Crystal, Symmetry, System, Functional, Remark, Result, expt.
dibarium nitride, P4/nmm, -, PET-MAD-S 1.6 (machine-learned potential), -, volume 44.3 Å³ per atom, "Ba2N (R-3m): volume = 35.03 Å³/atom (293 K, diffraction)"
MgCd7S8, P3m1, -, PBEsol, -, elastic Debye temperature 225.8 K, -
Rb2CdGeS4, I-4, -, HSE06, -, mean electron mass 0.36 electron masses, -
Na2NiZnO4, P2/m, -, r2SCAN+rVV10, -, density of states within about 0.2 eV of the Fermi level 0.266 states/eV per atom, -
Sr2P, R-3m, -, HSE06+D3(BJ), -, computed band gap 0.00 eV, -
GeSi7, Pmm2, -, PBEsol, -, lattice constant a 3.863 Å; lattice constant b 7.726 Å; lattice constant c 5.446 Å; density 2.750 g/cm³; mean distance to the nearest neighbour 2.355 Å, -
SrCu2Ge, R-3m, -, PBEsol, -, density of states within about 0.2 eV of the Fermi level 0.321 states/eV per atom; mean Fermi velocity 7.117 10⁵ m/s; shear modulus (Hill average) 32.44 GPa; Young's modulus (Hill average) 83.09 GPa; elastic constant C11 160.0 GPa; elastic constant C12 54.30 GPa, -
YNi2Si2, I4/mmm, +1% (110) biaxial strain, r2SCAN, without LO-TO splitting, top optical phonon 369 cm⁻¹, -
PdPt, C2/m, -, r2SCAN+D3(BJ), -, density of states within about 0.2 eV of the Fermi level 1.794 states/eV per atom; mean Fermi velocity 3.041 10⁵ m/s, -
Cd2Br3Cl3, C2, P = 0.5 GPa, PBEsol, doubtful, lattice constant b 6.445 Å, -
CaZnSn, P6_3mc, P = 0.5 GPa, HSE06, -, volume 23.7 Å³ per atom, CaZnSn (P63mc) at ambient pressure: volume = 23.86 Å³/atom (diffraction)
YAu2Tl, Fm-3m, -, PET-OMat-S (machine-learned potential), -, volume 22.4 Å³ per atom, -
LuC3O6H3, R3m, -, HSE06, -, computed band gap 5.81 eV, -
YSc6AlN8, Cmmm, -, PET-MAD-S 1.6 (machine-learned potential), -, energy of formation -2.03 eV per atom, -
In2GaAlAs4, Amm2, lattice parameters set to In2GaAlSb4 values, r2SCAN, -, mean distance to the nearest neighbour 2.716 Å; mean distance from the As site to its 4 nearest neighbours 2.753 Å, -
barium metaplumbate, R3m, -, HISS, doubtful, computed smallest direct gap 1.492 eV, -
Ag3Ga, Pm-3m, -, WC, -, volume 16.8 Å³ per atom, -
indium(I) selenide, P-3m1, lattice parameters set to In2Te values, PET-OMAD-S (machine-learned potential), -, lowest optical phonon at the zone centre (negative if imaginary) 63.32 cm⁻¹, -
Cs2Rb2AuBr3, Cmmm, -, WC, doubtful: it includes the strain energy of another functional's geometry, energy of mixing from Cs4AuBr3 and Rb4AuBr3 in the Cmmm structure 5.584 meV/atom, -
LiScAuIn, F-43m, -, HSE06, -, computed smallest direct gap 1.268 eV, -
RbCu3O2, P-3m1, -, r2SCAN, without LO-TO splitting, top optical phonon 640 cm⁻¹, -
Zr2Ag3Ge, Pmm2, -, WC, -, density of states within about 0.2 eV of the Fermi level 0.397 states/eV per atom, -
Ir2Ag5, C2/m, -, HISS, -, density of states within about 0.2 eV of the Fermi level 0.339 states/eV per atom, -
HfPd, Cmcm, -, AM05, -, density of states within about 0.2 eV of the Fermi level 0.675 states/eV per atom; mean Fermi velocity 3.064 10⁵ m/s, -